{"formula": "orthorhombic germanium monosulfide", "sg": "Pnma", "xc": "optB88-vdW", "remark": "doubtful", "hole effective mass (harmonic mean over directions) [m_e]": 0.573, "experimental value": "hole mass = 2.44 m_e (orthorhombic layered, along c, 77 K, ARPES)"}
{"formula": "tetragonal MnFe3Ni12", "sg": "P4/mmm", "case": "-1.6% equibiaxial strain in (001)", "xc": "PBEsol", "out-of-plane strain normal to (001) [%]": 1.752}
{"formula": "rhombohedral ordered In0.4Ga0.6N", "sg": "R3m", "case": "+1% equibiaxial strain in (0001)", "xc": "PBEsol", "computed E_gap [eV]": 0.19, "experimental value": "In0.4Ga0.6N (alloy, P63mc): band gap = 2.05 eV (film, optical transmission)"}
{"formula": "hexagonal CsTiBr3", "sg": "P6_3/mmc", "case": "+3% strain along [1-100], no Poisson relaxation", "xc": "revPBE", "net magnetic moment μ [μB/atom]": 0.30}
{"formula": "orthorhombic NbWMo2S8", "sg": "Pmm2", "case": "uniaxial [100] strain of +0.8%", "xc": "rev-vdW-DF2", "electronic DOS in a window of about ±0.4 eV centered on the Fermi energy [states/eV per atom]": 0.298, "energy difference ΔE with respect to the unstrained lattice [meV atom⁻¹]": 0.627, "applied uniaxial stress (σ > 0 for tension) [GPa]": 1.567}
{"formula": "tetragonal CoNi2Pd", "sg": "I-4m2", "case": "at the lattice parameters of CoNi2Cu", "xc": "PBEsol", "c-axis Drude plasma frequency [eV]": 5.927, "ρ_0λ averaged over transport directions [10⁻¹⁶ Ω m²]": 5.871, "ρλ figure of merit for basal-plane transport [10⁻¹⁶ Ω m²]": 5.433, "ρλ along the c-axis [10⁻¹⁶ Ω m²]": 7.002}
{"formula": "tetragonal CeAg2Ge2", "sg": "I4/mmm", "xc": "AM05", "largest local magnetic moment (spin contribution) [Bohr magnetons]": 0.709, "experimental value": "ordered moment = 1.23 μB (single crystal, for Ce, 1.5 K, single-crystal neutron diffraction)"}
{"formula": "monoclinic TiGeN2O", "sg": "Cm", "case": "strained +3% in shear between [001] and [010]", "xc": "PBEsol", "remark": "doubtful", "m_e* [m_e]": 1.45}
{"formula": "monoclinic K6Si2O7", "sg": "P2_1/c", "case": "+3% equibiaxial strain in (100)", "xc": "CHGNet 0.3.0+D3(BJ) (machine-learned potential)", "energy difference ΔE with respect to the unstrained lattice [meV atom⁻¹]": 6.271, "average in-plane stress (tensile positive) [GPa]": 1.933}
{"formula": "monoclinic TaTi3Si4", "sg": "Pm", "xc": "vdW-DF-cx", "enthalpy of formation [eV/atom]": -0.74}
{"formula": "wurtzite CdSe", "sg": "P63mc", "case": "+2% uniaxial strain along [0001]", "xc": "Stillinger-Weber (force field)", "energy difference ΔE with respect to the unstrained lattice [meV atom⁻¹]": 3.004, "applied uniaxial stress (σ > 0 for tension) [GPa]": 1.742}
{"formula": "monoclinic HfCoSiGe", "sg": "Pm", "xc": "MACE-MPA-0 (machine-learned potential)", "G_Hill [GPa]": 45.92, "Hill-averaged Young's modulus [GPa]": 119.8}